At the r2SCAN meta-GGA level, inverse spinel Fe$_3$O$_4$ (P = 6 GPa) shows a calculated E$_{gap}$ of 0.00 eV.

According to PET-OMat-S (machine-learned potential), hexagonal TiMoN$_2$ (#187) has a lowest zone-center optical phonon frequency (negative if imaginary) of 238.1 cm-1.

According to WC, cubic perovskite YAlO$_3$ has a harmonic average of the effective mass of holes over crystal directions of 0.730 m₀.

At the DFT (PBEsol) level, trigonal Cd$_6$S$_3$SeTe$_2$ (#156) (+0.75% uniaxial deformation along [11-20]) shows a volume of 28.4 Å3/atom.

At the DFT (PBE) level, tetragonal CaNb$_2$Se$_6$ (#136) shows a volume of 27.2 Å3/atom.

As measured, unstrained CuInSe2 (chalcopyrite, I-42d) has a density of 5.77 g/cm³. According to DFT (PBE), CuInSe2 (P-4m2) (+2% uniaxial strain along [001]) has a unit cell dimension a of 4.144 Å, a c-axis lattice parameter of 5.951 Å, a ρ of 5.465 g cm⁻³, an avg. NN distance r$_{NN}$ of 2.503 Å, a min. Cu–1NN distance of 2.451 Å and a longest Cu bond length in the first coordination shell of 2.451 Å.

In experiments on YHg (Pm-3m), a = 3.677 Å (CsCl type). According to DFT (PBEsol), cubic YHg (#221) has a ρ of 9.754 g cm⁻³, an avg. NN distance r$_{NN}$ of 3.175 Å, a unit cell dimension a of 3.666 Å and an avg. NN distance at the Hg site (8 neighbors) of 3.175 Å.

At the MACE-MPA-0 (machine-learned potential) level, monoclinic ZrSi$_3$O$_8$ (#12) shows a formation energy per atom of -2.83 eV/atom.

Measurements on unstrained SiC (3-layer polytype, F-43m) find a highest zone-centre phonon of 795 cm⁻¹ (Raman). At the DFT (PBE) level, 4H-SiC ((0001) biaxial strain, ε = +1.5%) (remark: without LO-TO splitting) shows an ω$_{max}$(Γ) of 881 cm-1.

At the DFT-LDA level, tetragonal RuNiSi$_4$ (#123) shows a volume of 13.7 Å3/atom.

Measurements on CdSnAs2 (I-42d) find a formation enthalpy of -60.7 kJ/mol. At the DFT (PBEsol) level, chalcopyrite CdSnAs2 (I-42d) shows a formation energy per atom of -0.09 eV/atom.

In experiments on SiO2 (P3221) at ambient pressure, the volume is 12.55 Å³/atom (diffraction). According to non-SCC DFTB (tight binding), SiO2 (P6322) (at 2 GPa) has a volume of 13.9 Å3/atom.

Experimentally, Fe0.5Ni0.5 (alloy, Fm-3m) has a saturation moment per atom of 1.56 μB (single crystal, 300 K, disordered, volume magnetization). At the DFT (PBEsol) level, L10 FeNi (P4/mmm) shows a magnetization M of 1.60 μ_B/atom.

According to DFT-LDA, monoclinic Hg$_{11}$Ga$_4$P$_4$Cl$_{16}$ (#12) (+1% uniaxial deformation along [001]) (remark: doubtful) has a harmonic average of the effective mass of holes over crystal directions of 3.223 m₀.

At the DFT (PBE) level, hexagonal ZrMoP (#189) ((0001) biaxial strain, ε = +1.6%) shows a N(E$_F$) of 0.428 states/eV per atom.

According to PBE+U, CsFeZn3F9 (P-6c2) has a formation energy per atom of -2.64 eV/atom.

According to r2SCAN meta-GGA, tetragonal KBiZr$_2$O$_6$ (#121) has a ρ of 6.360 g cm⁻³, an avg. NN distance r$_{NN}$ of 2.198 Å, a unit cell dimension a of 5.723 Å and an avg. NN distance at the Zr site (6 neighbors) of 2.102 Å.

Experimentally, BaTiO3 (perovskite) has a band gap of 3.2 eV (approximate, undoped). At the DFT (PBE) level, orthorhombic perovskite BaTiO$_3$ (+4.5% uniaxial deformation along [100]) shows a calculated E$_{gap}$ of 2.11 eV.

According to PBE+D3(BJ), W3MoS8 (P-6m2) has a unit cell dimension a of 3.152 Å, a c-axis lattice parameter of 24.22 Å, a ρ of 7.204 g cm⁻³, an avg. NN distance r$_{NN}$ of 2.406 Å, a min. Mo–1NN distance of 2.400 Å and a longest Mo bond length in the first coordination shell of 2.400 Å.

At the PW91 level, Ca2ZrTiO6 (P4/mmm) (remark: doubtful) shows an effective mass of electrons of 0.66 m₀.

At the HSE03 level, monoclinic CdMnTe$_2$ (#8) (+1.5% uniaxial deformation along [010]) shows a maximum local spin moment of 4.419 μB.

According to DFT (PBEsol), Ti2TaVSi4 (Pmmm) (+1.2% uniaxial strain along [100]) has a longest Ta bond length in the first coordination shell of 2.869 Å and an average transverse strain of -0.426 %.

According to DFT (PBEsol), ZrCo6Ge6 (P6/mmm) (+3% biaxial strain in the (0001) plane) has a DOS near E$_F$ (about ±0.4 eV) of 0.810 states/eV per atom.

According to vdW-DF-cx, WO3 (Cmcm) (+2.4% biaxial strain in the (010) plane) has a strain energy per atom of 16.54 meV per atom and a mean in-plane stress σ$_∥$ (positive = tensile) of 7.816 GPa.